| compound | space group | measured | theory | mean linear thermal expansion at 300 K in the full quasi-harmonic approximation by HSE06 [10⁻⁶/K] |
|---|---|---|---|---|
| scheelite strontium tungstate | - | linear thermal expansion coefficient 13.21 10⁻⁶/K (along c, 303 K, quoted from Deshpande and Suryanarayana) | fully quasi-harmonic phonons in HSE06 (with r²SCAN's k-mesh correction) | 15.0 |
| alpha-gallium oxide | R-3c, rhombohedral | linear thermal expansion coefficient 11 10⁻⁶/K (α (corundum), powder, along c) | fully quasi-harmonic phonons in HSE06 (with r²SCAN's k-mesh correction) | 7.2 |
| YRhO3 | Pnma, orthorhombic | - | fully quasi-harmonic phonons in HSE06 (with r²SCAN's k-mesh correction) | 7.2 |
| Mg2SnO4 | Pbam | - | fully quasi-harmonic phonons in HSE06 (with r²SCAN's k-mesh correction) | 8.2 |
| CdZn4Se4S | Imm2, orthorhombic | - | fully quasi-harmonic phonons in HSE06 (with r²SCAN's k-mesh correction) | 7.5 |
| CuNbO3 | R3c, rhombohedral | - | fully quasi-harmonic phonons in HSE06 (with r²SCAN's k-mesh correction) | 2.6 |
| tetragonal barium molybdate | - | linear thermal expansion coefficient 8.53 10⁻⁶/K (powder, 298 to 1273 K, high-temperature X-ray diffraction) | fully quasi-harmonic phonons in HSE06 (with r²SCAN's k-mesh correction) | 15.4 |